Sb2Se2Te (R-3m); HSE; calculated maximum gap around the Fermi energy: 0.826 eV; calculated energy of the lowest unoccupied state relative to the highest occupied state: 0.826 eV
AlB2 (P6/mmm), (10-11) surface plane, 14.2 Å thick; HISS (remark: doubtful); E_vac − EF: 4.4 eV
YB4 (P4/mbm), Bi substituting for Y, 1 in 8; GGA-PBEsol; a: 7.093 Å; c lattice constant: 4.024 Å; relative change in mean atomic volume: 1.710 %
SrSnF6 (P312), v_{F}[0], 24 atoms per supercell; HSEsol; calculated maximum gap around the Fermi energy: 3.961 eV; calculated energy of the lowest unoccupied state relative to the highest occupied state: 2.037 eV; total spin moment per cell: 1 μB; largest on-site spin moment: 0.157 μB
Ba2LaRuO6 (R-3); GGA-PBEsol (remark: not the ground state); largest on-site spin moment: 1.666 μB [measured: Ba2LaRuO6 (P-1): ordered moment = 1.96 μB (powder, for Ru, neutron diffraction)]
Cd3B2O6 (P-1); DD-r²SCANH; calculated maximum gap around the Fermi energy: 4.780 eV; calculated energy of the lowest unoccupied state relative to the highest occupied state: 4.780 eV
cubic Nb3Sn, Au_{Sn}, 1-in-8 replacement; SCAN+rVV10; D(E) averaged from about 0.4 eV below to about 0.4 eV above EF: 1.063 states/eV per atom
InGa4P2Sb3 (R3m); r²SCAN; average volume per atom: 26 Å³ per atom
LiBaP (P-6m2), (11-20) surface plane, 8.7 Å thick; HISS; calculated minimum vertical band gap: 1.283 eV
Mn2Co3Ge (P-3m1), Al substituting for Ge, 1 in 6; GGA-PBEsol; D(E) averaged from about 0.4 eV below to about 0.4 eV above EF: 0.536 states/eV per atom; spin polarisation in the vicinity of the Fermi level: 79.39 %; total spin moment per cell: 53 μB; largest on-site spin moment: 2.857 μB
Y2Pt3Cu (P6_3/mmc), (10-10) surface plane, 9.4 Å thick; r²SCAN+SOC; E_vac − EF: 3.5 eV
Sr2YAgSe4 (P2/m); HSE; polycrystalline shear modulus in the Voigt-Reuss-Hill approximation: 25.17 GPa; Young's modulus E in the Hill approximation: 65.04 GPa; polycrystalline Poisson's ratio ν (Hill average): 0.292; polycrystalline longitudinal elastic wave velocity vl: 4.046 km s⁻¹; S-wave velocity of the polycrystalline material: 2.194 km s⁻¹; Debye temperature derived from elastic moduli: 242.0 K